At the vdW-DF-cx level, L21 Pd₂HfAl shows a heat of formation of -0.8 eV/atom.

At the PBE0 level, Cs₂ZnSn₃Se₈ [P2₁2₁2₁] (remark: it relaxed far from the starting structure) shows a calculated smallest valence-to-conduction band separation at the same k-point of 3.03 eV. Experiment gives it a band gap of 2.12 eV (orthorhombic).

According to PBE+D3, YFe₃ [R3̄m] has a spin contribution to the Y magnetic moment of 0.26 μ_B and a spin contribution to the Fe magnetic moment of 2.10 μ_B. Experiment gives YFe3 (R-3m) an ordered moment of 1.77 μB (polycrystal, for Fe, 2 K, mean over Fe sites).

According to LDA, InGaO₃ II has an a-axis length of 3.292 Å and a unit cell dimension c of 11.932 Å. In the lab, it shows a = 3.31, c = 12.039 Å (database record of J. Inorg. Nucl. Chem. 30).

According to B3LYP, antifluorite Li₂Te [Fm3̄m] has a cell volume per atom of 24 Å3/atom. Experimentally, it has a volume of 22.93 Å³/atom (diffraction).

According to r2SCAN+U, GdFeO₃ perovskite (remark: the highest polar mode's) has a long-wavelength transverse optical (TO) phonon frequency of 543 1/cm.

According to vdW-DF2, Na₂In₂GeSe₆ [Cc] has a cell volume per atom of 32 Å3/atom. Measurements on Na2In2GeSe6 (Cc) find a volume of 28.33 Å³/atom (293 K, diffraction).

At the r²SCAN level, half-Heusler YPtSb shows a heat of formation of -1.4 eV/atom.